First-principles data

| formula | symmetry | functional | result | experiment |
|---|---|---|---|---|
| calcite-type FeBO₃ | R3̄c | r2SCAN+U | net spin moment 0.00 μB per atom | - |
| HgCd₂O₃ | R3̄m | hybrid DFT (HSE06) | calculated minimum direct band gap 1.48 eV | - |
| NbZn₂ Laves phase | - | DFT (r2SCAN) | cell volume per atom 14.7 Å³/atom | volume 15.02 Å³/atom (diffraction) |
| YMn₄Al₈ | I4/mmm | DFT (r2SCAN) | shear modulus 83 GPa; elastic modulus (E) 193 GPa | - |
| Ag₂I₃Br | P1̄ | r2SCAN+rVV10 | dω/dP of the highest-frequency Γ-point mode 4.40 cm⁻¹ per GPa; mode Grüneisen parameter γi for the highest zone-centre optical mode 0.60; Raman pressure coefficient ∂ω/∂p (highest-frequency Raman line) 4.09 cm⁻¹ per GPa; γ_min for Γ-point modes with ω > 50 cm⁻¹ 0.59; bulk modulus under hydrostatic pressure 23 GPa; maximum zone-center phonon frequency without the nonanalytic correction 165 cm-1 | - |
| TiNiCu | I4mm | DFT (r2SCAN) | mass per unit volume 7.46 g/cm^3; energy above the convex hull of competing phases -23 meV/atom; cohesion energy 4.72 eV per atom; D(EF) 0.43 per eV per atom | - |
| Bi₂WO₆ | C2/m | DFT (r2SCAN) | cell volume per atom 13.8 Å³/atom | volume 14.40 Å³/atom (diffraction) |
| beta-FeMoO₄ | - | r2SCAN+U | cell volume per atom 13.8 Å³/atom | - |